HfInGa2 (space group P4/mmm) by DFT (r2SCAN) => net magnetic moment μ 0.00 μ_B/atom
Sn3Si3Bi (space group #14) by DFT (r2SCAN) => ρ_calc 5.08 g/cc, energy relative to competing phases 70 meV per atom, cohesive energy Ec 3.65 eV atom⁻¹
Pd2S (space group Pbam) by r2SCAN+rVV10 => enthalpy of formation -0.29 eV atom⁻¹
CoTeO4 (space group P21/c) by r2SCAN+U => shear modulus 89 GPa, Young's modulus 226 GPa
BaBiO3 (space group Pm-3m) by DFT (r2SCAN) (remark: the crystal is unstable) => reaction energy for O2 evolution 1.71 eV per molecule
RuIr11 (space group #164) by DFT (r2SCAN) => enthalpy of formation -0.02 eV atom⁻¹
NaCu2O2 (space group #62) by DFT (r2SCAN) => calculated smallest direct gap 0.99 eV
Cs2Ag2BeAs2 (space group C2/m) by DFT (r2SCAN) => ρ_calc 4.18 g/cc, energy relative to competing phases 77 meV per atom, cohesive energy Ec 2.73 eV atom⁻¹
Mn4Ni3Cu8Au (space group #123) by DFT (r2SCAN) => shear modulus 55 GPa, Young's modulus 147 GPa
nickel dithiocyanate (space group #12) by r2SCAN+rVV10 => bulk modulus K 30 GPa; vs measured: bulk modulus = 17 GPa (295 K, synchrotron powder XRD to 4 kbar)
NbCoPd4 (space group #38) by DFT (PBEsol) => ρ_calc 11.22 g/cc, energy relative to competing phases 105 meV per atom, Fermi-level density of states 0.71 per eV per atom
TlGeSe3 (space group #9) by DFT (r2SCAN) => enthalpy of formation -0.38 eV atom⁻¹
Sr3Y2P4 (space group I4/mmm) by DFT (r2SCAN) => enthalpy of formation -1.32 eV atom⁻¹
LiAlTe2 (space group I-42d) by G0W0 with the Wannier-Mott model (from r2SCAN) => lowest direct exciton energy (G0W0+BSE) 3.70 eV
PdPtZn2 (space group #139) by DFT (r2SCAN) (remark: the crystal is unstable) => energy to release solid Zn 0.92 eV per Zn atom
Ag2ZrS3 (space group #36), ISPIN = 1 by r2SCAN+rVV10 => calculated smallest direct gap 1.60 eV
germanium disulphide (space group #82) by r2SCAN+rVV10 => enthalpy of formation -0.35 eV atom⁻¹; vs measured: GeS2 (phase not stated): formation enthalpy = -0.4332 eV/atom (298 K)
ScTh3P2O3N (space group #156) by DFT (r2SCAN) => shear modulus 77 GPa, Young's modulus 194 GPa
Ca2Ga(CN2)2N (space group #6) by DFT (r2SCAN) => enthalpy of formation -0.83 eV atom⁻¹
MgCoTe3 (space group #4) by r2SCAN+rVV10 => ρ_calc 6.44 g/cc, energy relative to competing phases 53 meV per atom, cohesive energy Ec 3.34 eV atom⁻¹, Fermi-level density of states 0.18 per eV per atom
La4As3 (space group #220) by DFT (r2SCAN) => ρ_calc 6.60 g/cc, energy relative to competing phases 40 meV per atom, cohesive energy Ec 5.01 eV atom⁻¹, Fermi-level density of states 1.10 per eV per atom
YAg3PdO4 (space group C2/m) by DFT (r2SCAN) => net magnetic moment μ 0.00 μ_B/atom
Na3LiFe4O12 (space group R3) by the RPA on the volume (on r2SCAN's orbitals) => V_RPA 10.72 A^3/atom
Hf3P4 (space group #164) by r2SCAN+rVV10 => enthalpy of formation -1.15 eV atom⁻¹
Nb2Cu2B (space group Cmcm) by DFT (r2SCAN) => net magnetic moment μ 0.00 μ_B/atom
Sn3S5 (space group #62) by r2SCAN+rVV10 => net magnetic moment μ 0.00 μ_B/atom
MnFeAl2 (space group #119) by DFT (r2SCAN) => atomic volume 13.3 A^3/atom
Tl2W2O7 (space group #2), (1 0 1) facet by DFT (r2SCAN) => ionisation energy 6.13 eV
phosphorus(V) sulfide (space group #5) by r2SCAN+rVV10 => calculated energy gap 2.28 eV
La4Co5Ir (space group C2/m) by DFT (r2SCAN) => net magnetic moment μ 0.00 μ_B/atom
HfCoRhSn (space group #216) by DFT (r2SCAN) => maximum magnetic moment on an individual atom 1.65 μ_B, magnetization 0.36 T, magnitude of the spin polarisation of the Fermi-level density of states 100 %, E(lowest non-FM order) − E(FM) 21 meV per magnetic atom
YMn2Co (space group #63) by DFT (r2SCAN) => atomic volume 18.8 A^3/atom